compound & symmetry & case & experimental value & functional & cell volume per atom [Å³/atom] \\
\hline
Zr2Pt2AlSb & I-42d & - & - & r²SCAN & 21 \\
rock-salt ScS & Fm-3m & +2.4% uniaxial strain along [110] & unstrained ScS (Fm-3m): volume 17.23 Å³/atom (diffraction) & r²SCAN & 18 \\
lithium yttrium bismuth telluride Li$_2$YBiTe$_4$ & P2/m, #10 & - & - & PBEsol & 28 \\
La2RhAu & R3m & - & - & PET-MAD-S 1.6 (machine-learned potential) & 27 \\
cesium silver osmium oxide CsAgOsO$_4$ & I$\bar{4}$, #82 & - & - & r2SCAN+D3(BJ) & 22 \\
intermetallic TiCrNiAl & F$\bar{4}$3m, #216 & under uniaxial strain of +1.2% in the [001] direction & - & PBEsol & 13 \\
BaYNO & P4/mmm & - & - & r²SCAN & 18 \\
intermetallic YGa$_3$ & Pm$\bar{3}$m, #221 & - & - & LDA & 18 \\